DFT results

orthorhombic InV₃ [#65] was studied in DFT (PBEsol), where its formation energy equals 0.16 eV/atom.
Within r2SCAN meta-GGA, tetragonal Co₂ZrSi₂ [#139] is found to have an ab-plane electron-phonon resistivity at 300 K of 17.56 μΩ·cm, a c-axis ρ_e-ph at 300 K of 7.486 μΩ·cm, a total EPC strength λ of 0.212 and an electronic mean free path ℓ at 300 K of 11.32 nm.
trigonal In₃GaAs₄ [#164] was studied in HSE06 hybrid DFT, where its V/N equals 22.1 Å^3/atom.
tetragonal HgMgS₂ [#141] was studied in MS2, where its near-Fermi-level density of states (DOS, window half-width ≈ 0.2 eV) equals 0.143 states/eV per atom.
Within r2SCAN meta-GGA, RhAsSe [P213] (at 10 GPa) (remark: without LO-TO splitting) is found to have a top zone-centre optical mode of 303 cm-1.
Within r2SCAN meta-GGA, cubic TiHf₃CN₃ [#221] is found to have a V/N of 11.4 Å^3/atom.
Within DFT-LDA, cubic Rb₂SiCl₆ [#225] is found to have a formation energy of -1.79 eV/atom.
chalcopyrite silver indium selenide (+0.5% equibiaxial strain in (110)) was studied in AM05, where its V/N equals 27.7 Å^3/atom. Measurements on unstrained AgInSe2 (I-42d) find a volume of 27.27 Å³/atom (diffraction).
Within DFT (PBEsol), monoclinic Ag₂CuPd₃O₆ [#10] is found to have a formation energy of -0.40 eV/atom.
tetragonal HfSc₂Mg [#123] was studied in DFT (PBEsol), where its formation energy equals -0.03 eV/atom.
cubic TlK₃Br₄ [#221] was studied in DFT (PBEsol), where its signed birefringence (n_ε − n_ω) equals 0.000.
Within DFT (PBEsol), tetragonal Ag₂BaGe₂ [#139] is found to have an a-axis lattice constant of 4.562 angstrom, a cell length c of 10.63 angstrom, a theoretical density of 7.483 g/cm^3 and an avg. NN distance r_NN of 2.774 angstrom. As measured, it has a = 4.58, c = 10.69 Å (diffraction).
Mn2Fe2N [P4/mmm] was studied in rev-vdW-DF2, where its near-Fermi-level density of states (DOS, window half-width ≈ 0.4 eV) equals 1.149 states/eV per atom, its near-E_F spin polarization equals -18.00 % and its largest atomic spin magnetic moment equals 2.961 μ_B.
CuAu-ordered GaAlAs2 [P-4m2] was studied in r2SCAN meta-GGA, where its a-axis lattice constant equals 4.014 angstrom, its cell length c equals 5.665 angstrom, its theoretical density equals 4.486 g/cm^3, its avg. NN distance r_NN equals 2.455 angstrom, its shortest center-to-vertex distance in the Al coordination polyhedron equals 2.453 angstrom and its largest Al–ligand distance in the first coordination shell equals 2.453 angstrom.
Within vdW-DF3-opt2, trigonal Zr₂SSeTe₂ [#156] is found to have an elastic stiffness c33 of 40.01 GPa, an elastic stiffness c44 of 12.88 GPa and a Poisson's ratio (Voigt–Reuss–Hill average) of 0.218.
Within HSE06 hybrid DFT, Zn2SnSiAs2P2 [P1] is found to have a highest Gamma-point phonon wavenumber of the calculated cell of 462.1 cm-1 and a formation energy referenced to the I4̄ phases of Zn₂SnSiAs₄ and Zn₂SnSiP₄ of 3.424 meV/atom.